{"compound": "monoclinic CoNbO4", "space_group": "C2/m", "method": "GW (G₀W₀@r2SCAN)", "calculated band gap [eV]": 1.8}
{"compound": "orthorhombic W3O8", "space_group": "Cmmm", "method": "r2SCAN+U", "calculated band gap [eV]": 0.0}
{"compound": "monoclinic ScZr4Ti", "space_group": "C2/c", "method": "r2SCAN", "calculated band gap [eV]": 0.0}
{"compound": "Sr3SiO", "space_group": "Imma", "method": "GW (G₀W₀@r2SCAN)", "calculated band gap [eV]": 0.8, "experimental value": "Sr3SiO (Pnma): optical gap 0.84 eV (from a Tauc plot for a direct gap, at room temperature, by diffuse reflectance, on a pressed powder)"}
{"compound": "BaV(SO4)2", "space_group": "R-3", "method": "HSE06", "calculated band gap [eV]": 4.8}
{"compound": "hexagonal AlS", "space_group": "P6_3/mmc", "method": "r2SCAN+rVV10", "calculated band gap [eV]": 1.7}
{"compound": "NaPbB5O9", "space_group": "P21/c", "method": "HSE06", "calculated band gap [eV]": 6.0}
{"compound": "W4Rh5Cu", "space_group": "Pmmm", "method": "r2SCAN", "calculated band gap [eV]": 0.0}
{"compound": "tetragonal Rb3TiOF5", "space_group": "I4mm", "method": "HSE06", "calculated band gap [eV]": 6.2}
{"compound": "orthorhombic Ni2IrCu", "space_group": "Pmm2", "method": "HSE06", "calculated band gap [eV]": 0.0}
{"compound": "monoclinic CsTlHg2F8", "space_group": "P2/m", "method": "r2SCAN", "calculated band gap [eV]": 2.4}
{"compound": "orthorhombic Na3H2I", "space_group": "Immm", "method": "HSE06", "calculated band gap [eV]": 4.6}
{"compound": "orthorhombic Ag2MgGaF7", "space_group": "Imma", "method": "HSE06", "calculated band gap [eV]": 3.8}
{"compound": "Ni9S10", "space_group": "P-1", "method": "HSE06", "calculated band gap [eV]": 0.0}
{"compound": "triclinic C6H11ClNO2Rh", "space_group": "P-1", "method": "HSE06", "calculated band gap [eV]": 4.2}
{"compound": "monoclinic Li2UTiS4", "space_group": "P2/m", "method": "r2SCAN", "calculated band gap [eV]": 0.0}